Experiment gives BaSF (C2/m) a band gap of 2.7 eV (optical reflectance).
Q: What does HSEsol+SOC give for monoclinic BaSF in C2/m?
A: The theoretical band gap is 3.6 eV.

Task: estimate the LAK result for orthorhombic GaAl3N3P in Amm2 (at 15 GPa).
Answer: atomic volume 12 A^3/atom

Task: estimate the HSE06 result for trigonal ordered Sn0.6Ge0.4S2 in P-3m1.
Answer: theoretical band gap 1.5 eV

Task: estimate the optB86b-vdW result for tetragonal ZnNiP in P4/nmm.
Answer: atomic volume 13 A^3/atom

Q: What does HSE06 give for tetragonal Al3P2Bi in P-4m2?
A: The theoretical band gap is 0.7 eV.

Q: What does r2SCAN+D3(BJ) give for monoclinic ordered GaTe0.5Se0.5 in Pm?
A: The heat of formation is -0.5 eV atom⁻¹.

Q: What does HSE06 give for AlBN2 in P-4m2 (at 2.5 GPa)?
A: The theoretical band gap is 4.4 eV.

Q: What does PBEsol give for cubic MoSnO4 in P213 (remark: doubtful: two programs disagree under PBEsol)?
A: The heat of formation is -1.8 eV atom⁻¹.